{"compound": "reactant complex of the gas-phase oxidative addition CoCp(CO) + H2O → CoHCp(OH)(CO)", "system": "triplet", "method": "PBE0-D3(BJ)//ωB97X-D3(BJ)", "remark": "not checked against measurements", "enthalpy minus the summed enthalpies of the isolated reactants, all at 298 K [kJ mol⁻¹]": -28.2}
{"compound": "orthorhombic Pca2₁ ZrO2", "system": "(111) film at -1% biaxial strain, uniform polarization reversal with the polar and spacer layers swapping roles", "method": "HSE06 on r2SCAN+rVV10 geometries", "remark": "not checked against measurements", "energy barrier for polarization reversal [meV per formula unit]": 38.3}
{"compound": "bare Cu(111) surface", "system": "Si atom (in ClH2Si; bonded to 2 H and Cl, and to 3 Cu of the surface) of reacted SiH3Cl (split into ClH2Si (on Cu) and H (on Cu)), coverage 1.14 per nm²", "method": "PBEsol ΔSCF on r2SCAN+rVV10 geometries", "remark": "not checked against measurements; other products may be lower", "vacuum-referenced Si 2p3/2 BE shift (adsorbate-free substrate's work function added) from the gas-phase SiH3Cl value for Si with bonds to 3 H and Cl [eV]": -2.78}
{"compound": "reaction SiHCH3* → CH3* + SiH* on Si/Ti-terminated C54-TiSi2(131) (axes a < b < c)", "method": "optB88-vdW//rev-vdW-DF2", "remark": "not checked against measurements", "ΔE of reaction with adsorbates at infinite separation [eV]": 0.22}
{"compound": "low-density amorphous SiO2", "system": "one N2 molecule, at one cell's lowest site, centred 3.28 Å from the nearest atom of the undisturbed glass, closest contact N to O 3.17 Å", "method": "r2SCAN+rVV10", "remark": "not checked against measurements; the glass is a bond-switching model", "incorporation energy relative to the isolated gas species (negative if bound) [eV]": -0.24, "ΔZPE of dissolution [eV]": 0.02}
{"compound": "polar dissociation of an isolated RhHCl molecule to RhCl⁺ and H⁻ by electron impact", "method": "PBE0-D3(BJ)//ωB97X-D3(BJ)", "remark": "not checked against measurements", "0 K thermochemical threshold energy [eV]": 10.78}
{"compound": "bare Cu2O(111)", "system": "ordered monolayer of the carboxylic acid C5H10O2 (R-COOH → RCOO* + H*, R = butyl, H* on a surface anion), 4.84 molecules per nm², 3 per cell", "method": "rev-vdW-DF2", "remark": "a non-stoichiometric surface may be more stable; not every molecule is bonded to the surface; protons moved, so the layer isn't quite the equation's product; includes a rearrangement of the surface", "gauche defect count of the molecular tails [per cell]": 0, "⟨N_bonds⟩ (molecule–surface) [per molecule]": 1, "average O(molecule)–Cu(surface) bond distance [Å]": 2.01}
{"compound": "fluorine interstitial (F_i) in amorphous In-Zn oxide with In:Zn = 5:1", "system": "at a site where it rests at charge -1 as a fluoride ion, with F bonded to In at 2.21 Å, In at 2.32 Å, In at 2.36 Å, Fermi level at the conduction band minimum, against ½F2", "method": "hybrid DFT (HSE06)", "remark": "a learned potential made the glass; not checked against measurements; one site in one model", "defect formation energy, q = -1 [eV]": -2.96}
{"compound": "a-Si3N4 with 4.3 NH2/nm² and 4.3 NH/nm²", "system": "MoCl5 adsorbed, 1.16 nm² cell", "method": "transition-state theory on rev-vdW-DF2//r2SCAN+rVV10", "remark": "not checked against measurements; includes a surface proton's move; one patch of a glass that a learned potential made; the slab has a lower form", "activation energy for molecular desorption from the Arrhenius equation at 250 °C [eV]": 2.15, "log10 k_des (k_des in s⁻¹) for desorption of the intact molecule at 150 °C": -7.1, "log10 k_des (k_des in s⁻¹) for desorption of the intact molecule at 250 °C": -2.2, "log10 k_des (k_des in s⁻¹) for desorption of the intact molecule at 350 °C": 1.1, "log10 k_des (k_des in s⁻¹) for desorption of the intact molecule at 450 °C": 3.5}
{"compound": "the gas-phase dissociative electron attachment e⁻ + Al(NCO)2 → Al(NCO)⁻ + NCO", "method": "B2GP-PLYP-D3(BJ)//ωB97X-D3(BJ)", "remark": "not checked against measurements", "0 K thermochemical threshold energy [eV]": 3.17}
{"compound": "amorphous form of InGaZnO4", "system": "In atom (bonded to 6 O; to 5 O without the defect; 3.73 Å from the defect) at interstitial H (charge +1; as a hydroxyl; nearest metals Ga at 2.4 Å, Zn at 2.4 Å, Zn at 2.5 Å, Zn at 2.8 Å and Ga at 2.9 Å)", "method": "HSE06 on r2SCAN geometries", "remark": "such values missed their lab check, which had only other elements; a learned potential made the glass", "¹¹⁵In quadrupole coupling C_Q (eQV_zz/h) [MHz]": 336}
{"compound": "antipolar Pbca HfO2 (010) slab in vacuum (2 cation layers)", "system": "indexed on a 10.0 × 5.2 × 5.0 Å cell, bare", "method": "r2SCAN on r2SCAN+rVV10 geometries", "remark": "not checked against measurements; the film left that phase as it relaxed, and what it became depends on the search", "surface excess energy per unit area relative to the parent crystal, averaged over both sides [J m⁻²]": 1.465, "excess energy over the monoclinic bulk crystal (space group P21/c) [meV per cation]": 1193.6, "absolute electrostatic potential energy difference between the vacuum regions on either side of the slab [eV]": 0.00}
{"compound": "Ag1 Pb3 Zr5", "space_group": "P63/mcm", "system": "r2SCAN structure", "method": "LAK", "vF (Fermi-surface average) [×10⁵ m/s]": 2.85}
{"compound": "CrB-type strontium monosilicide", "system": "axes c < a < b", "method": "DFT (PBEsol)", "lattice parameter a [Å]": 4.747, "cell parameter along the b axis [Å]": 11.257, "c [Å]": 4.000, "experimental value": "a = 4.83, b = 11.33, c = 4.04 Å (diffraction, on the paper's own axes)"}
{"compound": "isolated neutral P–Ti atom pair", "system": "lowest electronic state found, relative to the separate atoms", "method": "scalar-relativistic ωB97M-V", "remark": "not checked against measurements", "V(r = 0.45 Å) [eV]": 982.4, "V(r = 0.5 Å) [eV]": 734.6, "V(r = 0.6 Å) [eV]": 441.9, "V(r = 0.7 Å) [eV]": 284.9, "V(r = 0.8 Å) [eV]": 184.4, "V(r = 0.9 Å) [eV]": 114.1}
{"compound": "Al adatom defect on a suspended 1T-HfS2 monolayer", "method": "r2SCAN+rVV10", "remark": "depends on the cell's size; not checked against measurements", "formation energy for charge state q = 0, with μ_Al from face-centered cubic Al [eV]": 1.36}